Calculated properties

| crystal | symmetry | system | method | remark | result | measured |
|---|---|---|---|---|---|---|
| Mo(NH3)Cl4 adsorbed on Mo/N-terminated β-Mo2N(001) | - | - | optB88-vdW//rev-vdW-DF2 | the same calculation in rev-vdW-DF2 missed its lab check | formation energy w.r.t. Mo(s) + HCl(g) + NH3(g) + H2(g) -7.81 eV | - |
| glassy Ta3N5 | - | reaction Ta-N + H2O → Ta-OH + H-N of one molecule with one Ta-N bond, for one 2.06 Å Ta–N bond chosen for its low-energy transition state, attacked Ta coordinated by 6 N, leaving N by 3 Ta, Ta–N–Ta angles 103° and 119° to that bond | rev-vdW-DF2 on r²SCAN+rVV10 geometries | the same calculation in r2SCAN+rVV10 missed its lab check on reaction energies; a learned potential made the glass; other bonds change too; the search is unsure in glasses with a metal; the attacked bond doesn't fully break | reaction energy relative to the gas-phase molecule and the pristine glass (negative = exothermic) -0.73 eV | - |
| the reaction Mo(CH2CHCH2)Cp(CO)2(g) + 4 HCHO(g) → Mo(s) + 4 C2H2(g) + 6 CO(g) + 5 H2(g) | - | - | ωB97M(2) with measured sublimation enthalpies | the same calculation in ωB97M-V missed its lab check | change in enthalpy on reaction, ΔH, at 298 K 9.23 eV | - |
| gas-phase dissociation SiH2(SMe2)⁻ (in loosely held pieces) → SiH(SMe2)⁻ + H | - | - | ωB97M-V//ωB97X-D3(BJ) | not checked against measurements | ΔE of dissociation at 0 K 3.01 eV | - |
| full-Heusler Ni2HfSn | Fm-3m | - | RPBE + Boltzmann transport with electron-phonon scattering | the same calculation in r2SCAN missed its lab check on Hall coefficients for a constant mean free path | ordinary RH at 295 K (low-field limit, negative if electron-like) 3.29 ×10⁻¹⁰ m³/C; lattice-scattering-limited Hall mobility at 295 K 8.2 cm²/Vs | - |
| PH3* → PH2* + H* on Al/Ni-terminated NiAl(110) | - | - | optB88-vdW//rev-vdW-DF2 | not checked against measurements | reaction energy at infinite separation of the adsorbed species -0.21 eV | - |
| single Hf atom on a pristine 2D GaS sheet, one monolayer thick and freestanding | - | - | RPBE on r²SCAN+rVV10 geometries | the same calculation in r2SCAN+rVV10 missed its lab check; may not be converged; the highest hop lies on one face, not in the crossing | energy at the top of the pass-through barrier, relative to the atom far from the sheet -0.50 eV | - |
| oxidative addition Rh(acac)(cod)(g) + SiH4(g) → RhH(SiH3)(acac)(cod)(g) | - | acac: acetylacetonate, cod: 1,5-cyclooctadiene | ωB97X-D3(BJ) | - | activation entropy ΔS‡ at 298 K and 1 bar for the singlet pathway from isolated reactants -147.9 J/(mol K); ZPE correction to the singlet barrier height measured from the isolated reactants 7.6 kJ/mol | - |
| hexagonal AlAuSc | P-62c, no. 190 | - | DFT-r2SCAN | - | cell length a 7.210 Å; unit-cell parameter c 7.352 Å | a = 7.229, c = 7.242 Å (single crystal, 295 K, single-crystal X-ray diffraction) |
| surface reaction Ir(acac)(CO)(ads) → Ir(CO)(ads) + acac(ads) on Ir(211) | - | acac: acetylacetonate | harmonic transition-state theory on RPBE//rev-vdW-DF2 | the barrier may be too low, as DFT didn't follow the whole path | lg(k_fwd/s⁻¹) at 200 °C 13.0; lg(k_fwd/s⁻¹) at 300 °C 13.1; lg(k_fwd/s⁻¹) at 400 °C 13.1; log10 of the reverse rate constant in s⁻¹ at 300 °C, per site at unit coverages 6.3 | - |
| gaseous GeMe3Cl | - | name: chlorotrimethylgermane | B2GP-PLYP-D3(BJ)//ωB97X-D3(BJ) | not checked against measurements; the ion is at best metastable; a dipole-bound anion wouldn't show in this basis | adiabatic electron affinity EA_ad (anion fragments into a weakly bound complex) -0.48 eV | - |
| nonpolar o-HfO2 (Pbcn) with a cation-site Si fraction of 3.12% and uncompensated vacancies on 1.56% of the O sites | - | relaxed lattice parameters and positions (zero stress), one Hf31SiO63 SQS, no configurational averaging | r²SCAN+rVV10 | not checked against measurements | shortest cell edge in the pseudocubic setting 4.898 Å; intermediate edge length of the pseudocubic cell 5.167 Å; longest pseudocubic lattice parameter 5.696 Å | - |
| amorphous In-Ga-Zn oxide (In:Ga:Zn = 5:1:3) | - | O atom (bonded to 2 In, 1 Ga and 1 Zn at 1.89 to 2.12 Å), defect-free, quenched sample 3 | r²SCAN with semicore states | such values missed their lab check; a learned potential made the glass; the sign means little, as η is near 1 | ¹⁷O C_Q -2.51 MHz | - |
| rutile TiO2 with 4 Sn for Ti in 8 formula units | - | one quasi-random cell, stress-free, space group Cm, the ideal rutile cell's axes a ≤ b, single domain at 0 K and fixed strain | DFT (LDA) | the same calculation in r2SCAN+rVV10 missed its lab check; the cell is polar, so this may be a frozen ferroelectric's response; undoped rutile TiO2 comes out much too soft | smallest principal value of the zero-frequency dielectric tensor 40.8; second-largest principal static dielectric constant 43.4; static dielectric constant εs (largest principal component) 45.6 | - |
| aqueous-phase complexation reaction NbO(OH)3(H2O)2 + C4H6O6 ⇌ Nb(C4H4O6)(OH)3(H2O) + 2 H2O | - | ligand, in any protonation state: L-tartrate | ωB97M-V/C-PCM//B3LYP-D4 with no outer waters | not checked against measurements, and ωB97M-V/SMD's mean absolute error on binding constants is 8.1 log units | log K at 25 °C 6.6 | - |
| Si0.5Ge0.5(100) fully covered by OH–Si–Ge–H dimers, with the adsorbates on alternating sides of the row | - | etch step (*Ge)(*GeH)(*Si)Si(OH) + HCl(g) → (*Ge)(*GeH)(*Si)SiCl + H2O(g) (HCl replacing OH), Si site, nearest neighbors before the step: O 1.66 Å, Si 2.36 Å, Ge 2.40 Å, Ge 2.47 Å, bond broken: 1.66 Å, cell area: 1.22 nm² | r²SCAN+rVV10 | this method missed its lab check on barriers; one random arrangement of the alloy | activation energy from the adsorbed state 0.81 eV; barrier height relative to the separated reactants 0.32 eV; reverse activation barrier with respect to the adsorbed final state 0.97 eV | - |